DFT results

Formula  Symmetry  System  lab value  Functional  Remark  Result
HfS2  P63mc  sheet, 4 layers  -  PBE+D3(BJ)  -  cleavage energy 0.39 J/m^2
orthorhombic germanium monosulfide  Pnma, #62  sheet, 2 monolayers  GeS (orthorhombic layered, Pnma): ionisation energy 5.74 eV (XPS)  rSCAN  -  IP 5.17 eV
Co2Pd(10-10) slab  P6_3/mmc, #194  3.6 Å thick film  -  DFT-PBE  -  workfunction 4.47 eV
Ga5InSe4S2  Cm, #8  sheet, number of layers: 1  -  DFT (LDA)  -  conduction-band effective mass 0.17 m_e
NaNO2 (sodium nitrite)  Imm2, #44  fluorine on the oxygen site (FO), 1/16 substitution  undoped NaNO2 (Imm2): optical gap 3.14 eV (293.15 K, optical absorption edge)  DFT-PBEsol  doubtful  calculated largest gap near EF 1.333 eV
AlSb (aluminum antimonide)  I-4m2, #119  tin on the aluminum site (SnAl), 12.5% Sn-doped, under -1.5% (001) epitaxial strain  -  DFT (LDA)  doubtful  c lattice constant 6.353 angstrom
InGa2Al2As5  R3m  Ge substituting for As (next to 4 Al), 20% Ge  -  DFT-PBEsol  doubtful  total magnetic moment per cell 0.192 μB; largest local magnetic moment (spin contribution) 0.032 μB
Cu2NiCo  Pmmm, #47  -  -  MACE-MPA-0 (machine-learned potential)  -  formation enthalpy 0.12 eV/atom
Zr2TiHfBa4O12  I4/mmm, #139  -  -  MACE-MPA-0 (machine-learned potential)  -  formation enthalpy -3.37 eV/atom
C14 Al2Hf  P6_3/mmc, #194  neutral hafnium vacancy (VHf), supercell of 36 atoms  -  DFT-PBEsol  doubtful: the average over energy may be far from the value at the Fermi level itself, and can even change the other way  electronic density of states near the Fermi level (within about 0.4 eV) 0.355 states/eV per atom
rock-salt hafnium nitride  Fm-3m, #225  carbon on the nitrogen site (CN), 1/16 substitution  -  r2SCAN+SOC  -  electronic density of states near the Fermi level (within about 0.4 eV) 0.288 states/eV per atom
WTaN2(11-20) slab  P-6m2, #187  7.2 Å thick film  -  DFT-PBE  -  workfunction 4.16 eV
α-germanium nitride  -  neutral nitrogen vacancy (VN) (site 3 of 4), supercell of 28 atoms  -  DFT-PBE  doubtful  total magnetic moment per cell 0.406 μB; largest local magnetic moment (spin contribution) 0.051 μB
Sn3Te4Se2  -  sheet  -  DFT-PBEsol  doubtful: it includes the strain energy of another functional's geometry  mixing energy relative to isostructural SnTe2 and SnSe2 sheets 8.250 meV per atom
Zn3CdS4  P3m1, #156  neutral sulfur vacancy (VS) (site 1 of 4), supercell of 32 atoms  -  DFT-PBEsol  -  mean radial shift ⟨Δr⟩ of the defect's first neighbours (negative if inward) -0.193 angstrom; displacement d_max of the most displaced host atom 0.653 angstrom
NbTaLiNaO6  R3, #146  -  -  DFT-PBEsol  doubtful: it includes the strain energy of another functional's geometry  formation enthalpy -2.64 eV/atom
MgTe  F-43m  (110) surface, 11.5 Å film  -  DFT-PBE  -  IP 5.80 eV
Ni2GeSi  -  (010) film, about 12 Å thick (on the ordered crystal's own axes)  -  DFT (LDA)  -  electronic density of states near the Fermi level (within about 0.2 eV) 0.510 states/eV per atom
FeMnLi2As2O8  Pmc2_1, #26  -  -  DFT-r2SCAN  not the ground state  net magnetic moment μ 0.64 Bohr magnetons per atom
V2Cl2FBr3  -  sheet  -  HSE03  -  largest local magnetic moment (spin contribution) 1.567 μB
Ta2PdS3Se3  -  sheet  -  DFT-PBEsol  doubtful  workfunction 5.51 eV
Cd3ZnMg2SSe5  P3m1, #156  -  -  PBE+D3(BJ)  -  hole eff. mass (directional harmonic avg.) 0.317 m_e
Nb2CN(11-20) slab  P-6m2, #187  6.0 Å thick film  -  DFT-PBEsol  -  average nearest-neighbor distance ⟨dNN⟩ 2.103 angstrom; film thickness measured between the outermost atomic centers 4.256 angstrom; minimum atomic pair distance r_min 2.023 angstrom
rock-salt magnesium oxide  -  arsenic on the oxygen site (AsO), 1/27 substitution  undoped MgO (Fm-3m): band gap 7.7 eV (approximate)  DFT-PBE  -  calculated largest gap near EF 2.246 eV; calculated HOMO-LUMO gap 0.000 eV
TiGeSi  Imm2, #44  -  -  DFT-PBE  -  electronic density of states near the Fermi level (within about 0.4 eV) 0.565 states/eV per atom
Ga2AlAs3  Imm2  (100) surface, 10.1 Å film  -  DFT-PBEsol  -  conduction band minimum below the vacuum level 4.39 eV
ZnCoO2  P-4m2, #115  neutral cobalt-on-zinc antisite defect (CoZn), supercell of 32 atoms  -  DFT-PBEsol  -  electronic density of states near the Fermi level (within about 0.4 eV) 0.361 states/eV per atom; spin polarization ratio near the Fermi energy -12.38 %; total magnetic moment per cell 2.971 μB; largest local magnetic moment (spin contribution) 2.095 μB
Mo2W  I4/mmm, #139  -  -  DFT-r2SCAN  -  V/N 15.8 A^3/atom
SnGe4  Cm, #8  antimony on the tin site (SbSn) (site 2 of 2), 1/6 substitution  -  PET-OMAD-S (machine-learned potential)  -  substitution energy E_sub 0.38 eV
Pd2TeSe3  -  sheet  -  DFT-PBE  -  formation enthalpy -0.26 eV/atom
AlB2-type yttrium diboride  P6/mmm, #191  -  -  DFT-r2SCAN  doubtful: it includes the strain energy of another functional's geometry  formation enthalpy -0.64 eV/atom
BiAg2O3  Pc, #7  -  BiAg2O3 (Pnn2): optical gap 1.25 eV (roughly, at an unstated temperature, by spectroscopic ellipsometry, on a polycrystal)  DFT-HSE06  doubtful  calculated largest gap near EF 1.401 eV